Relaxed structures from a DFT study of interstitial Au in HfSiO4 (I41/amd)

They can include metastable forms and reference structures, such as a clean host or a free molecule. Learned potentials proposed many of the starting structures, and made any amorphous part.

A periodic cell (AuHf16O64Si16, atomic moments summing to 0.9 μB), relaxed in r2SCAN with forces of up to 0.15 eV/Å left:
97
Lattice="6.5812 -6.5812 5.9708 6.5812 6.5812 5.9708 -6.5812 -6.5812 5.9708" pbc="T T T"
O -1.236 -1.626 2.642
O 1.161 -1.561 2.572
Si -0.008 -1.62 3.705
Hf 3.293 1.684 3.714
O 2.774 -2.673 4.1
O 3.294 -0.339 4.123
Au 4.889 -3.237 4.501
O -0.011 -2.839 4.783
O 0.005 -0.405 4.775
Hf 0 -4.913 5.216
Si 3.196 -1.512 5.237
O -4.476 -4.937 5.625
O -2.057 -4.914 5.627
O 2.086 -4.947 5.613
O 2.072 1.681 5.625
O 4.505 1.677 5.646
O 4.516 -5.322 5.711
O 2.035 -1.54 6.357
O 4.437 -1.427 6.354
Si 3.289 -4.998 6.714
Si -3.266 -4.92 6.702
Hf -0.011 -1.631 6.703
Hf 6.617 -1.596 6.725
Si 3.28 1.675 6.714
Hf 6.57 4.943 6.709
O 0.019 -6.105 7.089
O 6.642 -6.14 7.133
O 0.008 -3.691 7.111
O 6.551 -3.707 7.084
O 6.581 0.452 7.128
O 6.571 2.884 7.135
O 3.329 -3.716 7.721
O 3.215 -6.152 7.849
O -3.294 -6.132 7.773
O -3.285 -3.701 7.77
O 3.257 0.481 7.819
O 3.274 2.893 7.79
Hf -3.342 -8.181 8.182
Hf 3.297 -8.212 8.198
Si 0.004 -4.907 8.19
Si 6.579 -4.904 8.193
Hf 3.285 -1.615 8.199
Si 6.546 1.664 8.2
O 1.252 -8.116 8.547
O -1.152 -8.052 8.562
O 1.213 -1.653 8.627
O 7.782 -1.656 8.608
O -1.219 -1.631 8.617
O 5.365 -1.637 8.614
O -1.219 -4.906 9.26
O 1.212 -4.896 9.277
O 5.36 -4.93 9.267
O 7.796 -4.879 9.269
O 7.754 1.638 9.279
O 5.337 1.668 9.274
Si 0.091 -8.094 9.663
Hf 3.285 -4.921 9.689
Si -0.001 -1.66 9.69
Si 6.571 -1.641 9.698
Hf 9.782 1.524 9.66
Hf 3.281 1.669 9.687
O 3.289 -9.419 10.117
O 3.281 -6.985 10.132
O 9.893 -2.868 10.103
O 3.297 -2.85 10.089
O 9.806 -0.484 10.063
O 3.289 -0.416 10.111
O 0.452 -9.277 10.779
O -0.004 -6.925 10.779
O -0.027 -2.867 10.771
O 6.571 -2.851 10.783
O 0.06 -0.479 10.806
O 6.577 -0.415 10.765
Hf 0.07 -11.63 11.21
Si 3.291 -8.203 11.197
Hf -0.01 -4.895 11.191
Hf 6.583 -4.921 11.183
Si 9.867 -1.662 11.183
Si 3.296 -1.642 11.177
O 2.071 -4.879 11.603
O 4.508 -4.925 11.606
O 8.651 -1.652 12.245
O 2.113 -8.158 12.322
O 4.516 -8.211 12.263
O 2.083 -1.659 12.264
O 4.503 -1.641 12.261
O 11.083 -1.633 12.257
Si 3.288 -4.905 12.679
Hf 6.581 -1.619 12.673
O 6.643 -6.151 13.03
O 6.547 -3.714 13.148
O 3.23 -6.144 13.735
O 3.31 -3.711 13.791
Hf 3.294 -8.225 14.163
Si 6.581 -4.992 14.16
O 5.357 -5.28 15.176
O 7.782 -4.945 15.262

A periodic cell (AuHf16O64Si16, charge +1), relaxed in r2SCAN with forces of up to 0.15 eV/Å left:
97
Lattice="6.5812 -6.5812 5.9708 6.5812 6.5812 5.9708 -6.5812 -6.5812 5.9708" pbc="T T T"
O 1.225 -1.673 2.677
O -1.209 -1.643 2.672
Si 0.005 -1.652 3.751
Hf 3.269 1.619 3.785
O 3.307 -2.842 4.163
O 3.292 -0.414 4.168
O 0.053 -0.407 4.808
O -0.027 -2.84 4.88
Hf 0.035 -4.958 5.192
Si 3.317 -1.63 5.238
O -2.138 -5.077 5.577
O -4.555 -5.034 5.574
O 2.091 -4.923 5.626
O 4.511 -4.917 5.639
O 2.099 1.682 5.638
O 4.514 1.675 5.64
O 2.1 -1.612 6.31
O 4.526 -1.636 6.31
Si -3.384 -5.049 6.663
Si 3.299 -4.923 6.721
Hf 6.583 -1.642 6.713
Hf 0.082 -1.484 6.7
Si 3.311 1.672 6.731
Hf 6.588 4.947 6.726
O 0.062 -6.184 7.102
O 6.607 -3.714 7.141
O 6.589 0.444 7.144
O 6.591 2.877 7.123
O 6.591 -6.151 7.158
O 0.336 -3.776 7.221
Au -1.661 -3.481 7.568
O -3.67 -3.751 7.72
O -3.309 -6.165 7.827
O 3.307 -6.149 7.779
O 3.302 -3.71 7.803
O 3.304 0.444 7.792
O 3.304 2.88 7.816
Hf -3.278 -8.223 8.224
Hf 3.299 -8.21 8.213
Si 6.602 -4.929 8.219
Hf 3.299 -1.638 8.223
Si 6.585 1.67 8.209
Si 0.145 -5.092 8.277
O -1.205 -8.208 8.641
O 1.227 -8.219 8.63
O 1.218 -1.588 8.618
O 5.355 -1.647 8.624
O 7.773 -1.597 8.629
O -1.206 -1.381 8.654
O 5.389 -4.919 9.3
O 7.8 -4.947 9.326
O 5.38 1.672 9.295
O 7.796 1.682 9.302
O -1.099 -5.168 9.369
O 1.313 -5.031 9.359
Si 0.016 -8.228 9.716
Hf 3.344 -4.92 9.717
Si 0.018 -1.585 9.717
Si 6.557 -1.63 9.703
Hf 3.286 1.645 9.685
Hf 9.883 1.693 9.73
O 3.288 -6.986 10.083
O 3.299 -2.858 10.126
O 9.908 -2.838 10.067
O 3.283 -0.442 10.091
O 9.825 -0.398 10.137
O 3.307 -9.43 10.179
O -0.013 -2.864 10.719
O 0.012 -9.451 10.786
O 0.044 -7.039 10.83
O 6.586 -2.846 10.775
O 0.033 -0.415 10.83
O 6.579 -0.415 10.77
Hf -0.018 -11.511 11.194
Si 3.298 -8.16 11.197
Hf 0.031 -4.947 11.223
Hf 6.595 -4.9 11.187
Si 3.295 -1.637 11.197
Si 9.884 -1.648 11.191
O 2.098 -4.895 11.635
O 4.531 -4.921 11.629
O 2.091 -8.146 12.295
O 4.523 -7.977 12.255
O 8.665 -1.671 12.265
O 2.082 -1.637 12.283
O 4.514 -1.623 12.275
O 11.101 -1.637 12.267
Si 3.309 -4.873 12.696
Hf 6.591 -1.655 12.685
O 6.64 -6.076 13.071
O 6.572 -3.685 13.102
O 3.254 -6.062 13.808
O 3.325 -3.674 13.782
Hf 3.198 -8.043 14.213
Si 6.587 -4.889 14.185
O 7.798 -4.907 15.248
O 5.364 -4.932 15.252

A periodic cell (AuHf16O64Si16, atomic moments summing to 0.8 μB), relaxed in r2SCAN with forces of up to 0.23 eV/Å left:
97
Lattice="6.5812 -6.5812 5.9708 6.5812 6.5812 5.9708 -6.5812 -6.5812 5.9708" pbc="T T T"
O -1.198 -1.622 2.63
O 1.229 -1.634 2.645
Si 0.008 -1.636 3.719
Hf 3.308 1.648 3.722
O 3.289 -2.844 4.144
O 3.296 -0.412 4.142
O 0.015 -2.842 4.81
O 0 -0.419 4.8
Hf 0.021 -4.929 5.207
Si 3.267 -1.631 5.211
O 4.518 -4.957 5.627
O -4.481 -4.919 5.628
O -2.048 -4.93 5.641
O 2.092 -4.939 5.622
O 2.094 1.652 5.621
O 4.507 1.698 5.578
O 4.476 -1.656 6.292
O 2.061 -1.619 6.29
Si -3.266 -4.934 6.705
Si 3.3 -4.938 6.706
Hf 6.496 -1.764 6.685
Hf 0.008 -1.631 6.701
Si 3.317 1.662 6.69
Hf 6.602 4.948 6.697
O 6.628 -6.173 7.112
O 0.025 -6.149 7.104
O 6.542 -3.774 7.092
O 0.026 -3.711 7.118
O 6.604 2.881 7.107
O 6.193 0.478 7.16
O -3.289 -6.146 7.782
O 3.299 -6.146 7.795
O -3.212 -3.754 7.826
O 3.299 -3.711 7.772
O 3.322 0.449 7.771
O 3.321 2.883 7.752
Hf -3.282 -8.182 8.2
Hf 3.306 -8.216 8.197
Si 6.601 -4.968 8.194
Si 0.026 -4.935 8.186
Hf 3.301 -1.623 8.199
Si 6.541 1.698 8.218
O -1.209 -8.181 8.604
O 1.228 -8.236 8.624
O 7.806 -1.851 8.633
O -1.172 -1.661 8.608
O 5.377 -1.687 8.602
O 1.248 -1.635 8.615
O 5.388 -4.959 9.258
O -1.189 -4.94 9.271
O 1.231 -4.94 9.275
O 7.82 -4.928 9.268
O 5.369 1.736 9.332
O 7.797 1.677 9.279
Si -0.001 -8.21 9.689
Hf 3.32 -4.892 9.681
Si 6.589 -1.69 9.691
Si 0.037 -1.632 9.688
Hf 3.314 1.661 9.686
Hf 9.95 1.686 9.701
O 3.394 -9.442 10.031
O 9.914 -2.856 10.123
O 3.351 -2.8 10.053
O 3.316 -0.393 10.097
O 9.858 -0.428 10.065
O 3.252 -7.004 10.156
O 6.602 -0.433 10.728
O -0.075 -9.435 10.759
O 0.006 -6.996 10.779
O 6.572 -2.868 10.803
O -0.005 -2.842 10.763
O 0.022 -0.414 10.755
Hf -0.014 -4.885 11.149
Hf 0.033 -11.516 11.176
Si 3.298 -8.288 11.168
Hf 6.621 -4.932 11.18
Si 3.311 -1.615 11.168
Si 9.88 -1.619 11.182
O 4.577 -4.844 11.527
O 2.18 -4.587 11.511
O 2.051 -8.675 12.15
O 2.087 -1.617 12.239
O 4.498 -8.24 12.273
O 4.522 -1.615 12.254
O 8.664 -1.628 12.258
O 11.103 -1.598 12.252
Si 3.428 -4.783 12.657
Hf 6.587 -1.642 12.673
Au 1.846 -6.521 12.992
O 6.621 -6.14 13.102
O 6.592 -3.708 13.101
O 3.854 -5.948 13.832
O 3.329 -3.619 13.775
Hf 3.379 -8.317 14.204
Si 6.615 -4.919 14.181
O 7.847 -4.916 15.242
O 5.452 -4.854 15.321

A periodic cell (AuHf16O64Si16, atomic moments summing to 0.9 μB), relaxed in r2SCAN with forces of up to 0.19 eV/Å left:
97
Lattice="6.5812 -6.5812 5.9708 6.5812 6.5812 5.9708 -6.5812 -6.5812 5.9708" pbc="T T T"
O -1.195 -1.683 2.599
O 1.217 -1.667 2.629
Si -0.002 -1.664 3.705
Hf 3.273 1.629 3.712
O 3.255 -2.871 4.145
O 3.272 -0.439 4.133
O 0.004 -2.871 4.794
O 0 -0.44 4.774
Hf -0.011 -4.942 5.209
Si 3.241 -1.656 5.206
O -4.512 -4.955 5.636
O -2.079 -4.937 5.64
O 2.058 -4.949 5.605
O 4.492 -4.948 5.622
O 2.045 1.614 5.619
O 4.434 1.699 5.583
O 4.42 -1.713 6.325
O 2.035 -1.632 6.287
Si -3.293 -4.951 6.712
Si 3.268 -4.952 6.69
Hf 6.426 -1.755 6.729
Hf 0.004 -1.65 6.707
Si 3.252 1.639 6.699
Hf 6.573 4.917 6.698
O -0.02 -6.163 7.121
O 6.578 -6.191 7.114
O 6.543 -3.777 7.111
O 0.025 -3.728 7.121
O 6.546 2.841 7.098
O 6.21 0.418 7.176
O -3.301 -6.178 7.776
O 3.27 -6.158 7.773
O 3.255 -3.741 7.78
O 3.279 0.42 7.771
O 3.258 2.853 7.763
O -3.229 -3.785 7.851
Hf -3.305 -8.223 8.191
Hf 3.289 -8.237 8.186
Si 6.572 -4.984 8.19
Si 0.005 -4.946 8.196
Hf 3.259 -1.648 8.198
Si 6.501 1.64 8.199
O -1.245 -8.304 8.541
O -1.227 -1.658 8.615
O 5.342 -1.715 8.624
O 1.204 -1.647 8.619
O 7.777 -1.64 8.572
O 1.189 -8.199 8.667
O 7.777 1.608 9.214
O 1.201 -4.976 9.308
O 5.361 -4.951 9.261
O 7.793 -4.956 9.255
O -1.23 -4.888 9.257
O 5.341 1.697 9.327
Si -0.092 -8.235 9.676
Hf 3.311 -4.909 9.664
Si 6.582 -1.658 9.681
Si -0.015 -1.632 9.687
Hf 3.28 1.63 9.684
Hf 9.874 1.639 9.688
O 3.369 -9.481 10.028
O 3.463 -7.081 10.031
O 3.324 -2.829 10.04
O 9.831 -2.86 10.095
O 3.278 -0.426 10.096
O 9.845 -0.44 10.095
O -0.403 -7.004 10.676
O -0.044 -9.439 10.775
O 6.605 -2.874 10.758
O -0.031 -2.844 10.761
O -0.008 -0.421 10.761
O 6.561 -0.436 10.751
Hf -0.135 -4.879 11.148
Hf -0.005 -11.528 11.171
Si 3.377 -8.32 11.154
Hf 6.597 -4.952 11.171
Si 3.283 -1.65 11.163
Si 9.845 -1.645 11.182
O 4.569 -4.937 11.58
O 2.216 -4.511 11.581
Au 1.675 -6.649 11.946
O 2.067 -1.653 12.242
O 4.504 -1.659 12.226
O 11.072 -1.652 12.246
O 2.226 -8.785 12.288
O 4.558 -8.224 12.266
O 8.636 -1.647 12.268
Si 3.403 -4.844 12.695
Hf 6.567 -1.658 12.671
O 6.585 -6.162 13.098
O 6.595 -3.73 13.084
O 3.453 -6.083 13.799
O 3.372 -3.683 13.808
Hf 3.306 -8.289 14.177
Si 6.586 -4.939 14.169
O 7.801 -4.936 15.25
O 5.388 -4.923 15.271

A periodic cell (AuHf16O64Si16, charge +3), relaxed in r2SCAN with forces of up to 0.47 eV/Å left:
97
Lattice="6.5812 -6.5812 5.9708 6.5812 6.5812 5.9708 -6.5812 -6.5812 5.9708" pbc="T T T"
Au 1.636 0.265 1.49
O -1.229 -1.739 2.637
O 1.214 -1.696 2.644
Si -0.034 -1.671 3.738
Hf 3.369 1.693 3.812
O 3.265 -0.442 4.068
O 3.322 -2.884 4.152
O 0.026 -2.874 4.81
O -0.03 -0.413 4.761
Hf 0.054 -4.949 5.192
Si 3.278 -1.629 5.207
O -2.001 -4.818 5.53
O 2.08 -4.954 5.63
O 4.493 -4.965 5.628
O 2.066 1.624 5.592
O 4.496 1.635 5.637
O -4.475 -4.907 5.748
O 2.061 -1.637 6.283
O 4.499 -1.613 6.279
Si 3.279 -4.948 6.723
Si -3.091 -4.758 6.656
Hf -0.004 -1.661 6.726
Hf 6.573 -1.623 6.704
Si 3.26 1.629 6.706
Hf 6.426 4.735 6.668
O -0.03 -6.159 7.113
O -0.008 -3.725 7.134
O 6.48 -3.712 7.069
O 6.594 0.399 7.108
O 6.582 2.796 7.103
O 6.277 -6.149 7.248
O -3.003 -6.15 7.67
O 3.303 -6.159 7.804
O -3.207 -3.712 7.848
O 3.282 -3.726 7.785
O 3.263 0.419 7.788
O 3.262 2.849 7.778
Hf 3.26 -8.232 8.224
Si -0.005 -4.948 8.195
Hf 3.278 -1.662 8.191
Si 6.59 1.59 8.199
Hf -3.154 -8.429 8.252
Si 6.362 -4.757 8.26
O -1.185 -8.259 8.62
O 1.223 -8.219 8.609
O 5.349 -1.676 8.619
O 7.785 -1.676 8.612
O -1.226 -1.613 8.639
O 1.212 -1.636 8.635
O 7.749 -4.906 9.166
O 5.367 1.61 9.243
O -1.22 -4.964 9.291
O 1.193 -4.954 9.288
O 7.801 1.626 9.278
O 5.275 -4.817 9.389
Hf 3.323 1.635 9.622
Si 0.032 -8.231 9.695
Hf 3.219 -4.95 9.727
Si 6.572 -1.665 9.696
Si -0.004 -1.629 9.71
Hf 9.851 1.6 9.713
O 3.248 -9.475 10.118
O 3.292 -7.029 10.114
O 3.245 -2.873 10.108
O 9.843 -2.869 10.127
O 9.852 -0.442 10.119
O 3.304 -0.412 10.156
O 0.011 -9.45 10.76
O 0.002 -7.022 10.769
O -0.049 -2.883 10.767
O 6.608 -2.894 10.771
O 6.562 -0.449 10.776
O 0.009 -0.442 10.85
Hf -0.094 -11.468 11.104
Si 3.283 -8.246 11.193
Hf 0.006 -4.982 11.175
Si 3.307 -1.67 11.179
Si 9.822 -1.65 11.193
Hf 6.529 -4.948 11.268
O 2.053 -4.954 11.612
O 4.487 -4.971 11.646
O 2.069 -8.258 12.277
O 4.506 -8.258 12.269
O 2.059 -1.691 12.275
O 4.501 -1.739 12.281
O 11.038 -1.679 12.269
O 8.631 -1.639 12.28
Si 3.265 -4.992 12.691
Hf 6.594 -1.652 12.668
O 6.591 -6.162 13.101
O 6.592 -3.732 13.11
O 3.26 -6.183 13.781
O 3.271 -3.786 13.785
Hf 3.282 -8.204 14.182
Si 6.594 -4.952 14.182
O 7.788 -4.957 15.295
O 5.358 -4.947 15.252

A periodic cell (AuHf16O64Si16, atomic moments summing to 0.9 μB), relaxed in r2SCAN with forces of up to 0.22 eV/Å left:
97
Lattice="6.5812 -6.5812 5.9708 6.5812 6.5812 5.9708 -6.5812 -6.5812 5.9708" pbc="T T T"
Au 1.6 0.064 1.625
O -1.199 -1.667 2.642
O 1.226 -2.034 2.729
Si 0 -1.716 3.746
Hf 3.326 1.676 3.757
O 3.273 -0.433 4.118
O 3.354 -2.869 4.165
O 0.041 -0.433 4.752
O -0.067 -2.874 4.878
Hf 0 -4.935 5.23
Si 3.294 -1.633 5.224
O 2.053 -4.937 5.642
O 4.453 -4.874 5.578
O -4.457 -4.802 5.59
O -2.047 -4.846 5.579
O 2.073 1.627 5.644
O 4.496 1.621 5.641
O 2.073 -1.652 6.297
O 4.508 -1.608 6.304
Si -3.217 -4.856 6.695
Si 3.281 -4.929 6.708
Hf -0.002 -1.645 6.722
Hf 6.586 -1.624 6.715
Si 3.282 1.632 6.727
Hf 6.504 4.815 6.688
O -0.001 -6.145 7.147
O 6.069 -5.989 7.099
O 6.58 -3.651 7.119
O 6.599 0.41 7.134
O 6.518 2.803 7.095
O -0.008 -3.71 7.161
O 3.279 -6.147 7.787
O -2.794 -6.039 7.799
O -3.304 -3.68 7.813
O 3.291 -3.713 7.778
O 3.287 0.423 7.814
O 3.284 2.858 7.793
Hf -3.199 -8.358 8.244
Hf 3.296 -8.221 8.216
Si -0.003 -4.928 8.227
Si 6.483 -4.815 8.241
Hf 3.295 -1.649 8.216
Si 6.577 1.621 8.212
O -1.174 -8.251 8.627
O 1.242 -8.214 8.629
O -1.217 -1.607 8.638
O 1.219 -1.645 8.634
O 5.364 -1.631 8.629
O 7.797 -1.629 8.645
O 1.224 -4.94 9.293
O 5.361 1.631 9.276
O 7.793 1.645 9.288
O -1.18 -4.875 9.353
O 5.319 -4.849 9.357
O 7.721 -4.698 9.366
Si 0.034 -8.226 9.706
Hf 3.276 -4.939 9.708
Si 0.003 -1.629 9.712
Si 6.573 -1.632 9.716
Hf 9.862 1.633 9.71
Hf 3.29 1.654 9.707
O 3.308 -9.417 10.09
O 3.306 -7.001 10.117
O 3.338 -2.877 10.067
O 9.876 -2.858 10.129
O 9.865 -0.427 10.132
O 3.267 -0.438 10.175
O 0.006 -9.438 10.775
O 0.007 -7.006 10.774
O -0.045 -2.868 10.768
O 6.551 -2.822 10.826
O 0.031 -0.435 10.826
O 6.566 -0.411 10.791
Hf -0.046 -11.487 11.182
Si 3.298 -8.22 11.193
Hf 0.003 -4.946 11.194
Hf 6.572 -4.915 11.204
Si 3.294 -1.712 11.192
Si 9.845 -1.646 11.2
O 4.503 -4.958 11.63
O 2.071 -4.939 11.619
O 2.072 -1.964 12.226
O 2.075 -8.22 12.264
O 4.506 -8.215 12.282
O 4.498 -1.682 12.291
O 11.055 -1.671 12.278
O 8.636 -1.638 12.276
Si 3.288 -4.972 12.694
Hf 6.579 -1.638 12.69
O 6.583 -6.157 13.09
O 6.586 -3.722 13.113
O 3.265 -6.181 13.772
O 3.345 -3.787 13.806
Hf 3.285 -8.217 14.19
Si 6.586 -4.949 14.179
O 5.371 -4.965 15.265
O 7.796 -4.952 15.259

A periodic cell (AuHf42O168Si42, charge +3), relaxed in r2SCAN with forces of up to 0.12 eV/Å left:
253
Lattice="-13.1625 0 5.9708 -6.5812 -13.1625 0 3.2906 3.2906 14.927" pbc="T T T"
O -4.503 -8.218 0.322
Si -3.293 -4.907 0.738
O -6.692 -10.265 1.073
O -6.868 -12.744 1.278
O -9.84 -12.727 1.824
O -3.289 -6.123 1.818
O -3.298 -3.699 1.828
Si -6.814 -11.341 2.225
Si -6.587 -4.91 2.249
Hf -3.347 -1.64 2.259
O -5.358 -8.241 2.632
O -1.235 -1.721 2.643
O -7.787 -8.243 2.654
O -5.39 -1.63 2.664
O -11.947 -11.526 3.306
O -7.802 -4.92 3.329
O -5.367 -4.93 3.324
O -7.828 -11.391 3.42
Hf -9.92 -11.504 3.743
Si -6.564 -8.242 3.729
Hf -9.876 -4.935 3.739
Hf -3.293 -4.913 3.738
Si -6.607 -1.647 3.74
O -9.886 -9.447 4.142
O -9.869 -7.01 4.144
O -3.299 -6.994 4.132
O -3.301 -2.846 4.147
O -3.281 -0.417 4.143
O -9.942 -2.83 4.203
O 0.017 -0.406 4.726
O -13.133 -9.456 4.8
O -6.511 -9.497 4.777
O -13.158 -7.032 4.802
O -6.577 -7.034 4.814
O -6.585 -2.861 4.822
O -6.603 -0.432 4.822
Hf -13.12 -11.518 5.199
Si -9.867 -8.231 5.221
Hf -13.171 -4.997 5.195
Hf -6.579 -4.945 5.225
Si -9.832 -1.59 5.229
Si -3.273 -1.632 5.228
Hf -6.633 -11.534 5.326
O -11.08 -11.526 5.639
O -17.607 -11.377 5.631
O -15.154 -11.382 5.554
O -11.1 -4.955 5.648
O -8.66 -4.954 5.637
O -4.508 -4.928 5.636
O -2.077 -4.931 5.632
O -8.663 -11.534 5.674
O -8.64 -8.257 6.288
O -15.234 -8.222 6.293
O -11.079 -8.236 6.305
O -4.512 -8.206 6.302
O -8.668 -1.707 6.349
O -4.492 -1.635 6.301
O -2.054 -1.625 6.301
O -11.113 -1.466 6.347
Si -16.305 -11.3 6.63
Si -9.881 -11.532 6.741
Hf -13.151 -8.253 6.713
Hf -6.576 -8.217 6.725
Si -9.873 -5.003 6.708
Si -3.29 -4.929 6.715
Hf -13.347 -1.844 6.694
Hf -6.531 -1.66 6.712
O -13.143 -10.316 7.133
O -6.577 -10.317 7.134
O -13.162 -6.199 7.126
O -6.586 -6.154 7.126
O -13.188 -3.799 7.108
O -6.58 -3.723 7.13
O -6.587 0.415 7.138
O 0.011 0.427 7.129
Au -11.487 0.212 7.554
O -9.549 0.493 7.692
O -9.877 -10.315 7.806
O -16.362 -10.249 7.831
O -9.867 -6.196 7.801
O -3.293 -6.146 7.79
O -9.874 -3.78 7.796
O -3.284 -3.711 7.792
O -3.297 0.416 7.809
Si -13.117 -11.529 8.21
Hf -9.871 -8.26 8.211
Hf -16.443 -8.155 8.203
Hf -3.294 -8.216 8.196
Si -13.163 -5.004 8.22
Si -6.582 -4.941 8.212
Hf -3.26 -1.647 8.222
Si 0.007 1.637 8.231
Hf -9.714 -1.853 8.299
O -14.38 -8.234 8.624
O -11.944 -8.248 8.623
O -7.797 -8.236 8.617
O -5.369 -8.224 8.618
O -11.954 -1.878 8.643
O -7.738 -1.681 8.646
O -5.33 -1.646 8.619
O -1.194 -1.641 8.618
O -18.49 -11.553 8.966
O -14.336 -11.514 9.306
O -11.92 -11.529 9.299
O -14.38 -4.952 9.288
O -11.94 -4.958 9.285
O -7.804 -4.937 9.286
O -5.366 -4.937 9.287
O -1.212 1.637 9.295
O 1.221 1.645 9.302
Si -13.16 -8.241 9.702
Si -6.583 -8.227 9.7
Hf -9.868 -5.007 9.732
Hf -3.286 -4.924 9.691
Si -13.184 -1.707 9.71
Si -6.512 -1.65 9.726
Si 0.021 -1.636 9.701
Hf -3.273 1.634 9.715
Hf -16.308 -11.435 9.772
O -9.874 -0.438 10.042
O -9.869 -9.461 10.12
O -16.456 -9.425 10.131
O -9.875 -7.037 10.119
O -3.286 -6.999 10.102
O -9.799 -2.882 10.139
O -3.281 -2.854 10.115
O -3.276 -0.427 10.122
O -13.166 -9.457 10.783
O -6.582 -9.44 10.784
O -13.161 -7.022 10.779
O -6.588 -7.011 10.78
O -13.2 -2.875 10.824
O -6.552 -2.862 10.796
O -6.555 -0.422 10.782
O 0.018 -0.419 10.78
Si -9.881 -8.251 11.2
Si -16.458 -8.193 11.201
Si -3.287 -8.218 11.163
Hf -13.166 -4.957 11.207
Hf -6.574 -4.935 11.195
Si -9.861 -1.621 11.19
Si -3.282 -1.642 11.2
Hf -6.531 1.644 11.223
Hf 0.005 1.65 11.203
O -17.668 -11.524 11.53
O -15.242 -11.507 11.607
O -8.652 -4.96 11.607
O -11.082 -4.939 11.601
O -4.504 -4.909 11.596
O -2.065 -4.904 11.594
O -4.493 1.645 11.614
O -2.065 1.651 11.615
O 2.076 1.675 11.634
O -11.092 -1.633 12.241
O -15.24 -8.21 12.268
O -11.096 -8.234 12.275
O -8.665 -8.229 12.277
O -4.503 -8.21 12.257
O -8.648 -1.6 12.264
O -4.5 -1.635 12.28
O -2.069 -1.636 12.279
Si -16.485 -11.513 12.678
Hf -13.167 -8.228 12.685
Hf -6.615 -8.219 12.67
Si -9.868 -4.932 12.688
Si -3.283 -4.887 12.662
Hf -13.151 -1.677 12.699
Hf -6.572 -1.643 12.7
Hf -0.002 -1.634 12.678
Si -3.28 1.656 12.694
O -13.166 -10.302 13.102
O -6.6 -10.287 13.107
O -13.161 -6.155 13.095
O -6.566 -6.152 13.101
O -13.151 -3.727 13.109
O -6.587 -3.714 13.1
O -6.582 0.436 13.102
O -0.026 0.438 13.098
O -16.488 -10.294 13.745
O -3.287 -6.116 13.728
O -9.88 -10.291 13.768
O -9.875 -6.145 13.767
O -9.862 -3.705 13.753
O -3.285 -3.691 13.766
O -9.903 0.436 13.751
O -3.293 0.444 13.775
Hf -3.347 -8.144 14.057
Hf -9.882 -8.218 14.176
Si -13.156 -4.945 14.183
Si -6.578 -4.929 14.177
Hf -9.86 -1.637 14.178
Hf -3.29 -1.613 14.18
Si -6.597 1.649 14.185
Si -0.068 1.653 14.167
O -14.387 -8.23 14.581
O -11.949 -8.225 14.589
O -7.801 -8.223 14.587
O -5.364 -8.23 14.575
O -11.932 -1.641 14.582
O -7.794 -1.629 14.599
O -5.363 -1.628 14.603
O -1.22 -1.624 14.594
O -14.375 -4.936 15.256
O -11.94 -4.937 15.259
O -7.79 -4.934 15.26
O -5.358 -4.912 15.255
O -7.814 1.649 15.264
O 1.153 1.618 15.252
O -5.387 1.652 15.272
O -1.253 1.664 15.272
Si -13.171 -8.224 15.655
Si -6.589 -8.223 15.661
Hf -9.866 -4.928 15.665
Hf -3.293 -4.861 15.654
Si -6.58 -1.628 15.683
Hf -9.88 1.653 15.676
Hf -3.322 1.657 15.671
O -16.454 -9.439 16.071
O -9.871 -9.442 16.076
O -9.857 -7.004 16.073
O -9.864 -2.852 16.077
O -3.292 -2.836 16.094
O -9.866 -0.412 16.089
O -3.296 -0.407 16.096
O -13.17 -7.006 16.738
O -6.558 -7.012 16.746
O -13.15 -2.851 16.748
O -13.177 -9.432 16.75
O -6.577 -2.847 16.762
O -6.588 -0.415 16.777
Si -9.87 -8.222 17.14
Hf -13.156 -4.912 17.148
Hf -6.578 -4.924 17.158
Si -9.868 -1.638 17.159
Hf -6.6 1.656 17.163
O -11.081 -4.941 17.571
O -8.646 -4.938 17.568
O -4.539 1.645 17.597
O -8.653 1.685 17.608
O -15.249 -8.221 18.242
O -11.08 -8.225 18.212
O -11.081 -1.647 18.245
O -8.658 -1.645 18.25
Hf -13.137 -8.178 18.594
Si -9.863 -4.953 18.643
Si -9.871 1.681 18.681
O -13.159 -6.122 19.045
O -13.157 -3.694 19.064
O -6.543 2.928 19.115
O -9.883 0.434 19.751
O -9.873 2.876 19.805
Si -13.158 -4.909 20.135
O -11.944 -1.629 20.56
